DFT results

Calculations on Ag3Cu4 (I4/mmm) with r2SCAN yield a volume per atom of 14.0 Å^3/atom.
Calculations on vacancy-ordered double perovskite rubidium chloroplatinate (biaxially strained by +1% in the (001) plane) with r2SCAN+D3(BJ)-ATM yield a lowest optical phonon frequency at Γ (imaginary shown as negative) of 50.51 cm⁻¹, an average ε∞ of 3.172, a polarization-averaged long-wavelength refractive index of 1.781 and an extraordinary minus ordinary refractive index of 0.001. When unstrained Rb2PtCl6 (Fm-3m) is measured, the refractive index is 1.817 (powder, at 589 nm, grain immersion in white light).